Computed values

Q: What does vdW-DF3-opt2 give for TlIrO3 (thallium iridium oxide) in R-3?
A: The cell volume per atom is 15.9 Å^3/atom.

Q: What does r2SCAN give for ScRh4Ir in C2/m?
A: The cell volume per atom is 14.5 Å^3/atom.

Task: estimate the r2SCAN result for Zn2SiO4 in R-3.
Answer: cell volume per atom 12.4 Å^3/atom
In the lab, it shows a volume of 12.52 Å³/atom (diffraction).

Task: estimate the r2SCAN result for KIr(SO4)2 in C2/m.
Answer: cell volume per atom 13.6 Å^3/atom